DFT results

When rhombohedral SmUN<sub>2</sub> [R-3m] is calculated with r²SCAN (remark: 4f moments left out), the highest magnetic moment on any atom is 1.59 μB, the net magnetization is 0.00 T, the Fermi-level spin polarization magnitude is 0.00 % and the FM stabilisation energy against the most favourable competing order is -38 meV per magnetic atom.
We ran r²SCAN+U+rVV10 on tetragonal Cu(NO<sub>3</sub>)<sub>2</sub> [I4<sub>1</sub>/a] and found that its highest magnetic moment on any atom is 0.69 μB, its net magnetization is 0.09 T and its FM stabilisation energy against the most favourable competing order is 1 meV per magnetic atom.
When triclinic NiTcSi<sub>14</sub>N<sub>32</sub> [P-1] is calculated with r²SCAN, the highest magnetic moment on any atom is 1.68 μB, the net magnetization is 0.00 T and the FM stabilisation energy against the most favourable competing order is -2 meV per magnetic atom.
We ran r²SCAN on rhombohedral Fe<sub>3</sub>NiSi<sub>4</sub> [R3] and found that its highest magnetic moment on any atom is 0.76 μB, its net magnetization is 0.29 T, its Fermi-level spin polarization magnitude is 51 % and its FM stabilisation energy against the most favourable competing order is 20 meV per magnetic atom.
We ran r²SCAN on orthorhombic BaSc<sub>4</sub>GeN<sub>3</sub> [Cmcm] and found that its highest magnetic moment on any atom is 0.10 μB, its net magnetization is 0.07 T and its Fermi-level spin polarization magnitude is 47 %.
When orthorhombic MgMnSiO<sub>4</sub> [Pnma] is calculated with r²SCAN+U, the highest magnetic moment on any atom is 4.24 μB, the net magnetization is 0.00 T and the FM stabilisation energy against the most favourable competing order is -14 meV per magnetic atom.
When triclinic Y<sub>7</sub>GeW<sub>8</sub>O<sub>32</sub> [P1] is calculated with r²SCAN+U (remark: the magnetic order is undecided), the highest magnetic moment on any atom is 0.86 μB, the net magnetization is 0.02 T and the FM stabilisation energy against the most favourable competing order is 0.0 meV per magnetic atom.
As measured, TiFeCoSi (F-43m) has a saturation moment per atom of 0.3108 μB (magnetometry). When TiFeCoSi [R-3m] is calculated with r²SCAN, the highest magnetic moment on any atom is 1.07 μB, the net magnetization is 0.00 T, the Fermi-level spin polarization magnitude is 0.00 % and the FM stabilisation energy against the most favourable competing order is -6 meV per magnetic atom.
When monoclinic Ni<sub>4</sub>Al<sub>2</sub>Ti<sub>9</sub>O<sub>25</sub> [P2<sub>1</sub>] is calculated with r²SCAN+U, the highest magnetic moment on any atom is 1.67 μB, the net magnetization is 0.00 T and the FM stabilisation energy against the most favourable competing order is -2 meV per magnetic atom.
We ran r²SCAN on triclinic Fe<sub>3</sub>PdB<sub>2</sub> [P-1] and found that its highest magnetic moment on any atom is 3.04 μB, its net magnetization is 1.41 T, its Fermi-level spin polarization magnitude is 24 % and its FM stabilisation energy against the most favourable competing order is 29 meV per magnetic atom.
When tetragonal CeBiHf<sub>6</sub>Si<sub>8</sub>O<sub>32</sub> [I-4] is calculated with r²SCAN (remark: the magnetic order is undecided), the highest magnetic moment on any atom is 0.16 μB, the net magnetization is 0.02 T and the FM stabilisation energy against the most favourable competing order is 0.0 meV per magnetic atom.
When Pa2CCl [R-3m] is calculated with r²SCAN+rVV10 (remark: the magnetic order is undecided), the highest magnetic moment on any atom is 0.06 μB, the net magnetization is 0.04 T, the Fermi-level spin polarization magnitude is 9 % and the FM stabilisation energy against the most favourable competing order is 0.0 meV per magnetic atom.
We ran r²SCAN on rhombohedral sodium scandium nitride (NaSc4N3) [R-3m] (remark: the magnetic order is undecided) and found that its highest magnetic moment on any atom is 0.16 μB, its net magnetization is 0.00 T, its Fermi-level spin polarization magnitude is 0.00 % and its FM stabilisation energy against the most favourable competing order is -3 meV per magnetic atom.
When Pb15GdPS15 [I4mm] is calculated with r²SCAN+rVV10 (remark: the magnetic order is undecided), the highest magnetic moment on any atom is 6.97 μB, the net magnetization is 0.10 T and the FM stabilisation energy against the most favourable competing order is -2 meV per magnetic atom.
We ran r²SCAN on orthorhombic BaNb<sub>3</sub>O<sub>6</sub> [Immm] (remark: the magnetic order is undecided) and found that its highest magnetic moment on any atom is 0.09 μB, its net magnetization is 0.03 T and its Fermi-level spin polarization magnitude is 32 %.
We ran HSE06 on CaMn3GaAl7Te16 [P1] and found that its highest magnetic moment on any atom is 4.52 μB and its net magnetization is 0.00 T.
Measurements on CuSeO4 (Pnma) find an ordered moment of 0.9 μB (for Cu, give or take 0.1, at 7.2 K, by neutron diffraction, on a powder). We ran r²SCANh on triclinic CuSeO<sub>4</sub> [P-1] and found that its highest magnetic moment on any atom is 0.75 μB, its net magnetization is 0.00 T and its FM stabilisation energy against the most favourable competing order is -13 meV per magnetic atom.
When FeNi2Si3 [P-3m1] is calculated with r²SCAN, the highest magnetic moment on any atom is 1.27 μB, the net magnetization is 0.00 T, the Fermi-level spin polarization magnitude is 0.00 % and the FM stabilisation energy against the most favourable competing order is -69 meV per magnetic atom.
We ran r²SCAN on hexagonal MnIr<sub>3</sub> [P6<sub>3</sub>/mmc] and found that its highest magnetic moment on any atom is 3.33 μB, its net magnetization is 0.00 T, its Fermi-level spin polarization magnitude is 0.00 % and its FM stabilisation energy against the most favourable competing order is -98 meV per magnetic atom.
We ran r²SCAN+U+rVV10 on triclinic CaCuSe<sub>4</sub>O<sub>10</sub> [P-1] and found that its highest magnetic moment on any atom is 0.69 μB, its net magnetization is 0.00 T and its FM stabilisation energy against the most favourable competing order is -2 meV per magnetic atom.
We ran r²SCAN+U on KFeGe3O8 [P-1] and found that its highest magnetic moment on any atom is 3.82 μB, its net magnetization is 0.00 T and its FM stabilisation energy against the most favourable competing order is -7 meV per magnetic atom.
We ran r²SCAN+rVV10 on rhombohedral Ba<sub>5</sub>P<sub>3</sub> [R-3m] (remark: the magnetic order is undecided) and found that its highest magnetic moment on any atom is 0.04 μB, its net magnetization is 0.03 T and its Fermi-level spin polarization magnitude is 76 %.
When hexagonal Y<sub>6</sub>AgBi<sub>2</sub> [P-62m] is calculated with r²SCAN, the highest magnetic moment on any atom is 0.47 μB, the net magnetization is 0.24 T, the Fermi-level spin polarization magnitude is 47 % and the FM stabilisation energy against the most favourable competing order is 17 meV per magnetic atom.
We ran r²SCAN+U on triclinic Mg<sub>3</sub>Fe<sub>8</sub>Cr(SO<sub>4</sub>)<sub>8</sub>F<sub>8</sub> [P-1] (remark: the magnetic order is undecided) and found that its highest magnetic moment on any atom is 3.51 μB, its net magnetization is 0.06 T and its FM stabilisation energy against the most favourable competing order is -4.7 meV per magnetic atom.